Simulation summary

With DFT-PBEsol, we obtain for Nb2Mo5W in I4/mmm an E_form of -0.09 eV atom⁻¹.
With r2SCAN+D3(BJ)-ATM, we obtain for LiAgTa2O6 in R3 an electron effective mass of 1.04 m₀.
With DFT-r2SCAN, we obtain for FePTe in P21/c an average of the 4 shortest interatomic distances from the Te site of 2.577 Å.
Calculations on CoPdSi in F-43m with SCAN yield a volume of 13.3 A^3/atom.
With DFT-r2SCAN, we obtain for Cu2CoIrS4 in Pm a volume of 17.2 A^3/atom.
Calculations on palladium silicide in P-62m with DFT-r2SCAN yield a room-temperature resistivity of 21.8 μΩ-cm. In experiments on it, the resistivity is 30 μΩ cm (single crystal, high-purity bulk).
Calculations on PbGe5 in Imm2 with DFT (LDA) yield a lowest ω_opt(Γ) (< 0 if imaginary) of 51.01 cm⁻¹.
With PET-OMAD-S (machine-learned potential), we obtain for InGa5BP7 in R3m a Voigt–Reuss–Hill shear modulus of 44.10 GPa, an isotropic Young's modulus in the Voigt–Reuss–Hill (VRH) scheme of 112.0 GPa, an elastic tensor component C11 of 139.2 GPa, an elastic tensor component C12 of 53.10 GPa, an elastic tensor component C13 of 41.85 GPa and an elastic tensor component C33 of 178.9 GPa.
With EAM (force field), we obtain for 4H-silver ((0001) plane strained biaxially by +1%) a lowest ω_opt(Γ) (< 0 if imaginary) of 56.69 cm⁻¹.
Calculations on Mg3CdS3Se in Cm with r2SCAN+D3(BJ) yield an average electronic part of the relative permittivity of 4.263 and a n_∞ (orientational average) of 2.065.
With r2SCAN+rVV10, we obtain for SrPdAl3 in I4mm a mean density of states in a window of roughly ±0.2 eV centred on E_F of 0.416 states/eV per atom.
With PET-MAD-S 1.6 (machine-learned potential), we obtain for herzenbergite (tin monosulfide) (uniaxial strain ε = -0.75% along [010]) a volume of 25.3 A^3/atom. When unstrained SnS (Pnma) is measured, the volume is 24.54 Å³/atom (diffraction).
Calculations on K2CdZrO4 in I-4 (on the lattice of K2CdTiO4) with DFT-r2SCAN yield a static k value of 7.8.
With PET-OMat-S (machine-learned potential), we obtain for BaMgZrSe4 in P4/nbm (+1.6% biaxial strain in the (001) plane) a volume of 34.1 A^3/atom.
With DFT-HSE06, we obtain for 3R-copper aluminum oxide a theoretical VBM–CBM gap of 3.49 eV.
With vdW-DF-C09, we obtain for OsBiSb in Pmn21 a volume of 23.0 A^3/atom.